DFT results

We ran PBEsol on Nb$_4$SiS$_4$ (I4/mcm) and found that its mean atomic volume is 26.8 Å³/atom.
We ran r2SCAN on Nb$_2$N$_3$ (Fddd) and found that its mean atomic volume is 12.1 Å³/atom.
We ran r2SCAN on Ti$_5$C$_3$O$_2$ (R$\bar{3}$m) and found that its mean atomic volume is 10.1 Å³/atom.
We ran r2SCAN on TiO$_2$ (titanium dioxide) (C2/m) and found that its mean atomic volume is 12.5 Å³/atom. In experiments on TiO2 (P42/mnm), the volume is 10.41 Å³/atom (diffraction).
We ran HSE06 on BeSiN$_2$ (beryllium silicon nitride) (P4$_1$2$_1$2) and found that its mean atomic volume is 8.6 Å³/atom. In experiments on BeSiN2 (Pna21), the volume is 8.36 Å³/atom (diffraction).
We ran r2SCAN on CsNa$_2$VS$_4$ (I$\bar{4}$2m) and found that its mean atomic volume is 28.2 Å³/atom.
We ran r2SCAN on MnAu3Sn4 (Cmce) and found that its mean atomic volume is 22.4 Å³/atom.
When Ni$_6$ZnGa$_5$ (P6/mmm) is calculated with r2SCAN, the mean atomic volume is 13.9 Å³/atom.
When Mg$_2$RuO$_4$ (P4$_1$22) is calculated with r2SCAN, the mean atomic volume is 10.8 Å³/atom.
When LaB3N4 (P-62c) is calculated with r2SCAN+rVV10, the mean atomic volume is 9.1 Å³/atom.
When WC-type TaC (P-6m2) is calculated with r2SCAN, the mean atomic volume is 11.6 Å³/atom. Experimentally, TaC (Fm-3m) has a volume of 11.04 Å³/atom (diffraction).
We ran r2SCAN on BaZr$_6$Pb (Cmcm) and found that its mean atomic volume is 27.5 Å³/atom.
When Pr$_5$Sb$_2$Te$_2$ (P4/nmm) is calculated with r2SCAN+rVV10, the mean atomic volume is 32.4 Å³/atom.
When Al$_{24}$Ge$_5$TcO$_{48}$ (P2/m) is calculated with r2SCAN, the mean atomic volume is 10.0 Å³/atom.
When PtAlSi (F$\bar{4}$3m) is calculated with r2SCAN, the mean atomic volume is 16.2 Å³/atom.
We ran r2SCAN+U on Y$_7$AlW$_8$O$_{32}$ (P1) and found that its mean atomic volume is 12.6 Å³/atom.
We ran r2SCAN on BaPd$_2$Sn (P6$_3$/mmc) and found that its mean atomic volume is 26.0 Å³/atom.
When Ti6TaZn3Ga18 (P4mm) is calculated with OFR2, the mean atomic volume is 15.0 Å³/atom.
We ran r2SCAN on Li$_2$TaGa (F$\bar{4}$3m) and found that its mean atomic volume is 15.1 Å³/atom.
We ran r2SCAN on LuZr$_2$N (P$\bar{3}$m1) and found that its mean atomic volume is 19.0 Å³/atom.
When W2ReRh3 (P2/m) is calculated with r2SCAN, the mean atomic volume is 14.4 Å³/atom.
When TlBiMn2O6 (R3) is calculated with r2SCAN+rVV10, the mean atomic volume is 14.5 Å³/atom.
When InMo3O6 (P1) is calculated with r2SCAN, the mean atomic volume is 15.2 Å³/atom.
We ran r2SCAN on BaSrMg$_2$Ta$_2$N$_6$ (P2/c) and found that its mean atomic volume is 14.2 Å³/atom.
We ran HSE06 on Ti$_{16}$Ge$_7$OsO$_{48}$ (P222) and found that its mean atomic volume is 19.8 Å³/atom.
When Ni2RuRe3O11F (Amm2) is calculated with PBE0, the mean atomic volume is 10.8 Å³/atom.
When BaTi$_{30}$Mo$_6$N$_{39}$ (Cm) is calculated with r2SCAN, the mean atomic volume is 10.2 Å³/atom.
When GeSi3 (I-42d) is calculated with HSE06, the mean atomic volume is 20.7 Å³/atom.
When CaLuHfN$_3$ (P3$_1$12) is calculated with r2SCAN, the mean atomic volume is 13.1 Å³/atom.
We ran r2SCAN on Nd$_3$MnSi$_5$ (P$\bar{6}$2m) and found that its mean atomic volume is 20.7 Å³/atom.
We ran r2SCAN on Mo$_2$MnSi$_2$ (P4/mbm) and found that its mean atomic volume is 14.0 Å³/atom.
When K$_2$BiNbO$_6$ (Pmc2$_1$) is calculated with r2SCAN, the mean atomic volume is 13.7 Å³/atom.